Calculated properties

Al3O4 (aluminum oxide) [Imma, No. 74], under 3 GPa | MACE-MPA-0 (machine-learned potential) (remark: doubtful: it relaxed to a cell whose proportions differ from the given one's by over 8%) | cell volume per atom 9.5 Å³ per atom
YScAlN3 (yttrium scandium aluminum nitride) [Imm2, No. 44] | PET-OMat-S (machine-learned potential) | cell volume per atom 11.7 Å³ per atom
Ta2Mo2O11 (tantalum molybdenum oxide) [R-3m, No. 166], under 8 GPa | PBE+D3(BJ) | cell volume per atom 13.2 Å³ per atom
SnC7 [P-6m2] | GFN1-xTB (tight binding) (remark: doubtful: it relaxed to a cell whose proportions differ from the given one's by over 8%) | cell volume per atom 11.0 Å³ per atom
InSbSe2Te [R3m, No. 160] | DFT-LDA | cell volume per atom 26.8 Å³ per atom
spinel Lu2CdSe4, (110) in-plane biaxial strain of +1.5% | DFT (PBEsol) | cell volume per atom 27.2 Å³ per atom
La-Co-Ga compound LaCo3Ga2 [P6/mmm, No. 191] | DFT (PBE) | cell volume per atom 15.6 Å³ per atom
Mn3S4 [Fd-3m] | MACE-MPA-0 (machine-learned potential) | cell volume per atom 17.0 Å³ per atom
PbSiS4 [I-4, No. 82], under 1.5 GPa | DFT (PBEsol) | cell volume per atom 23.4 Å³ per atom
MgCd4ZnS6 (magnesium cadmium zinc sulfide) [P3m1, No. 156], (10-10) in-plane biaxial strain of +2.4% | PET-MAD-S 1.6 (machine-learned potential) | cell volume per atom 24.4 Å³ per atom
ZrMoN2 (zirconium molybdenum nitride) [P-6m2, No. 187], (0001) in-plane biaxial strain of +1% | DFT (PBEsol) | cell volume per atom 11.0 Å³ per atom
LaScO3 (lanthanum scandium oxide) [P3m1, No. 156] | SevenNet-0 (machine-learned potential) | cell volume per atom 14.3 Å³ per atom; vs experiment: LaScO3 (Pnma): volume 13.31 Å³/atom (diffraction)
CaGa2P2 (calcium gallium phosphide) [P63/mmc, No. 194] | r2SCAN meta-GGA | cell volume per atom 20.9 Å³ per atom
cubic double perovskite ScPb2SbO6 | DFT (PBEsol) | cell volume per atom 13.2 Å³ per atom
α-MoTe2, ε_[11-20] = +1.5%, uniaxial | DFT-LDA | cell volume per atom 24.6 Å³ per atom; vs experiment: unstrained MoTe2 (P63/mmc): volume 24.96 Å³/atom (diffraction)
Mo [Fm-3m, No. 225] | CHGNet 0.3.0 (machine-learned potential) | cell volume per atom 16.2 Å³ per atom; vs experiment: Mo (Im-3m): volume 15.57 Å³/atom (diffraction)
B2 RuZr | SevenNet-l3i5 (machine-learned potential) | cell volume per atom 17.7 Å³ per atom; vs experiment: volume 17.16 Å³/atom (diffraction)
Al8BC5 [R-3m, No. 166], ε_[0001] = +1.6%, uniaxial | PET-OMat-S (machine-learned potential) | cell volume per atom 12.1 Å³ per atom
ordered Ga0.5Al0.5As [P3m1, No. 156], (0001) in-plane biaxial strain of +1% | GFN1-xTB (tight binding) | cell volume per atom 23.2 Å³ per atom
diamond (C), (001) in-plane biaxial strain of +1.5% | AIREBO (force field) | cell volume per atom 5.8 Å³ per atom; vs experiment: unstrained C (Fd-3m): volume 5.67 Å³/atom (diffraction)
Ba2NiSe3O9 [P-1] | PBE+U | cell volume per atom 17.1 Å³ per atom
Co3O4 (cobalt oxide) [Fd-3m, No. 227] | DFT (PBEsol) | cell volume per atom 9.1 Å³ per atom; vs experiment: volume 9.43 Å³/atom (301 K, diffraction)
WMo3S8 [Cm], +1.5% uniaxial strain along [001] | PBE+D3(BJ) | cell volume per atom 17.4 Å³ per atom
ordered Mg0.4Cd0.2Zn0.4O [R3m, No. 160], R3m-type order, 20% pairs of dissimilar atoms | SevenNet-l3i5 (machine-learned potential) | cell volume per atom 13.2 Å³ per atom
ordered In0.4Ga0.4Al0.2P [R3m, No. 160], (0001) in-plane biaxial strain of -1.2% | GFN1-xTB (tight binding) | cell volume per atom 23.2 Å³ per atom
In4AlP5 [R3m] | MACE-MPA-0 (machine-learned potential) | cell volume per atom 25.4 Å³ per atom
Ti4CN3 [Pmmm, No. 47], (010) in-plane biaxial strain of -3% | GFN1-xTB (tight binding) | cell volume per atom 9.0 Å³ per atom
Y2NiAlO6 (yttrium nickel aluminum oxide) [R-3, No. 148], (0001) in-plane biaxial strain of +1% | SevenNet-0 (machine-learned potential) | cell volume per atom 11.0 Å³ per atom
Mn-Co-Ni compound MnCoNi6 [P4/mmm, No. 123] | DFT (PBEsol) | cell volume per atom 10.6 Å³ per atom
TiReS2Se2 [P-6m2, No. 187], (0001) in-plane biaxial strain of -2.25% | PBE+D3(BJ) | cell volume per atom 17.9 Å³ per atom
Bi3Sb2Te5 [R-3m, No. 166], ε_[0001] = +2%, uniaxial | DFT (PBEsol) | cell volume per atom 31.3 Å³ per atom
Y2O2Se [P-3m1, No. 164] | DFT (PBEsol) | cell volume per atom 16.9 Å³ per atom